When C10H16N2O7 (space group P1) is calculated with HSE, the calculated band gap is 4.14 eV.
When apatite-type strontium chlorovanadate is calculated with HSE, the calculated band gap is 5.59 eV.
We ran r²SCAN on Cm2SiO4(CO3) (space group P-1) and found that its calculated band gap is 4.35 eV.
When Zr3Cu3Al2 (space group P-62m) is calculated with r²SCAN, the calculated band gap is 0.00 eV.
When SrSnSe2 (space group Pmn21) is calculated with HSE, the calculated band gap is 0.97 eV.
We ran HSE on Ag3SbTe4 (space group Pmn2_1) and found that its calculated band gap is 0.22 eV.
We ran HSE on Ti3PS3 (space group I4_132) and found that its calculated band gap is 0.18 eV.
In the lab, LiGaO2 (Pna21) shows a band gap of 5.6 eV (powder, optical band gap). We ran HSE on beta-lithium gallium oxide and found that its calculated band gap is 5.09 eV.